We ran DFT (r2SCAN) on the (010) surface of Na3AlAs2 in Ibam and found that its ionization potential is 2.85 eV.

We ran DFT (r2SCAN) on the rhombohedral Al<sub>2</sub>CaAs<sub>2</sub>O<sub>7</sub>(0001) surface in R32 and found that its surface energy is 0.82 J/m².

We ran DFT (r2SCAN) on the G-phase Al<sub>16</sub>Ni<sub>7</sub>Ti<sub>6</sub>(110) surface (no spin) and found that its surface energy is 1.93 J/m².

When cubic InY<sub>3</sub>O<sub>6</sub> in Ia-3 is calculated with DFT (r2SCAN), the bulk modulus is 151 GPa.

When CaAl2O4 in P21/m is calculated with G₀W₀@r2SCAN, before the exciton, the theoretical band gap by G0W0, before the exciton is 8.21 eV.

We ran G0W0 with spin-orbit coupling on monoclinic GaMgAgTe<sub>3</sub> in Cc and found that its theoretical band gap is 1.69 eV.

We ran r2SCAN+U (U by linear response) on CaCu3Sn4O12 in Im-3 (element: Cu) and found that its band gap by r2SCAN+U, with its own U and no V is 2.60 eV.

When LiCdCl3 in P21/m is calculated with DFT (r2SCAN), the density is 3.14 g/cm³, the energy above competing phases is 11 meV/atom and the cohesive energy is 2.95 eV/atom.

When hexagonal Mn<sub>6</sub>NbGe<sub>6</sub> in P6/mmm is calculated with DFT (r2SCAN) (remark: the magnetic order is undecided), the net moment is 0.00 μB per atom.

We ran r2SCAN+U on monoclinic Ni<sub>3</sub>K<sub>2</sub>F<sub>8</sub> in C2/m and found that its energy of formation is -2.53 eV per atom.

We ran DFT (r2SCAN) on orthorhombic NiCu<sub>2</sub>O<sub>3</sub> in Pmmn and found that its largest atomic moment is 1.57 μB, its magnetisation is 0.00 T and its lead of parallel spins over the best other order is -105 meV per magnetic atom.

When triclinic Mo<sub>3</sub>FeS<sub>4</sub> in P-1 is calculated with DFT (r2SCAN), the energy of formation is -0.71 eV per atom.

We ran DFT (r2SCAN) on MgZrO3 in R-3 and found that its energy of formation is -3.36 eV per atom.

When HgInAsSe in P-4m2 is calculated with r2SCAN+rVV10, the volume is 28.7 Å³ per atom.

When monoclinic AlDy<sub>7</sub>S<sub>5</sub> in C2/m is calculated with DFT (r2SCAN), the energy of formation is -1.78 eV per atom.

We ran DFT (r2SCAN) on orthorhombic iron diboride (FeB<sub>2</sub>) in Pnma and found that its net moment is 0.00 μB per atom.

When tetragonal Pt<sub>3</sub>BaSi in P4mm is calculated with DFT (r2SCAN), the net moment is 0.00 μB per atom.

When trigonal Mg<sub>2</sub>BaSb<sub>2</sub> in P-3m1 is calculated with diffusion Monte Carlo on cohesion (with LDA's fixed nodes), the cohesive energy by diffusion Monte Carlo is 3.00 eV per atom.

We ran DFT (r2SCAN) on TiPd3Pt4 in I4/mmm and found that its energy of formation is -0.49 eV per atom.

We ran DFT (r2SCAN) on the (010) surface of Mg2ZnS3 in Cc and found that its ionization potential is 6.69 eV.

We ran r2SCAN+rVV10 on the spinel cadmium indate(100) surface in Fd-3m (remark: may be polar) and found that its surface energy is 1.66 J/m².

When orthorhombic OsLa<sub>2</sub> in Pnma is calculated with DFT (r2SCAN), the shear modulus is 20 GPa and the Young's modulus is 54.4 GPa.

When hexagonal GaV<sub>4</sub>C<sub>2</sub> in P6<sub>3</sub>/mmc is calculated with DFT (r2SCAN), the volume is 11.3 Å³ per atom.

We ran r2SCAN+U on monoclinic Fe<sub>4</sub>Mn<sub>2</sub>BaO<sub>11</sub> in Cc and found that its density is 5.47 g/cm³ and its energy above competing phases is -15 meV/atom.

Measurements on PdSi (Pnma) find a volume of 14.65 Å³/atom (diffraction). When orthorhombic palladium monosilicide is calculated with DFT (r2SCAN), the volume is 14.8 Å³ per atom.

In the lab, PdCu4 (P42/m) shows a volume of 12.44 Å³/atom (diffraction). When PdCu4 in P42/m is calculated with DFT (r2SCAN), the volume is 12.2 Å³ per atom.

When monoclinic CdHg<sub>2</sub>Te<sub>3</sub> in Cc is calculated with r2SCAN+rVV10, the bulk modulus is 43 GPa.

As measured, Bi2S3 (Pnma) has a band gap of 1.27 eV. We ran HSE06, with r2SCAN's spin-orbit correction on stibnite-type bismuth sulfide (light: 520, lifetime: 1, gap: HSE06, bands: semilocal) and found that its theoretical band gap in the cell is 1.49 eV.

When triclinic Ti<sub>2</sub>Fe<sub>4</sub>O<sub>9</sub> in P1 is calculated with r2SCAN+U, the largest atomic moment is 3.89 μB, the magnetisation is 0.00 T and the lead of parallel spins over the best other order is -125 meV per magnetic atom.

When cubic WMgSrBaO<sub>6</sub> in F-43m is calculated with DFT (r2SCAN), the volume is 12.9 Å³ per atom.

When the monoclinic CoSc<sub>5</sub>(101) surface in C2/m is calculated with DFT (r2SCAN), the surface energy is 1.09 J/m².

When trigonal GST-147 is calculated with r2SCAN+D4, the net moment is 0.00 μB per atom.